Na2MnSiSe4 [P-4], (100) plane strained biaxially by +1%, remaining dimensions unchanged
functional: hybrid DFT (HSE06)
calculated energy band gap: 2.94 eV

Cs3In3As2 [R-3m], constrained to the Cs3In3P2 lattice
functional: hybrid DFT (HSE06)
calculated energy band gap: 0.00 eV

orthorhombic perovskite YbGaO3
functional: hybrid DFT (HSE06)
remark: doubtful: a missing or small moment may come from starting with too little spin, or none
calculated energy band gap: 0.00 eV

antifluorite Mg2Ge, uniaxially strained by -1% along [001]
functional: MN12-SX
calculated energy band gap: 0.65 eV
expt.: unstrained Mg2Ge (Fm-3m): band gap 0.54 eV (polycrystal)

ordered Al4.5In1.5N [P-3m1]
functional: HSEsol
calculated energy band gap: 0.00 eV

HfTi2Pt4Sb4 [Aem2]
functional: DFT-PBEsol
remark: doubtful: it relaxed to a cell whose proportions differ from the given one's by over 8%
ΔHf: -0.79 eV/atom

Sr3PbTi2O9 [P-3m1]
functional: SCAN
cell volume per atom: 13.0 Å^3/atom

YTaO4 [Cmc21], uniaxially strained by -3% along [001]
functional: TASK
calculated energy band gap: 4.70 eV
expt.: unstrained YTaO4 (phase not stated): optical gap 5.1 eV (absorbance spectrum)

Ta11Cr [Cmmm], +0.8% biaxial strain in the (100) plane
functional: DFT (r2SCAN)
d_max from Cr to its first coordination shell: 2.781 Å
(100) out-of-plane strain: -0.986 %

Ti2Sb2TeSe [Imm2]
functional: DFT (r2SCAN)
D(E) averaged from about 0.2 eV below to about 0.2 eV above EF: 0.200 states/eV per atom

TaMoRuCo4Rh [Amm2], uniaxially strained by +1.5% along [100]
functional: hybrid DFT (HSE06)
calculated energy band gap: 0.00 eV

Mg2CdHg2Te5 [C2221]
functional: MGGAC
average electron effective mass: 0.17 m_e

CaGaNO [Pca21]
functional: HSE12
calculated minimum direct band gap: 3.470 eV

ordered Ga0.75In0.25As [P3m1]
functional: DFT (LDA)
ΔHf: -0.27 eV/atom

Bi6O8Se [R-3]
functional: DFT (r2SCAN)
cell volume per atom: 19.4 Å^3/atom

Ba4SnGe3O12 [P1], +2% (001) biaxial strain
functional: DFT (r2SCAN)
cell volume per atom: 17.8 Å^3/atom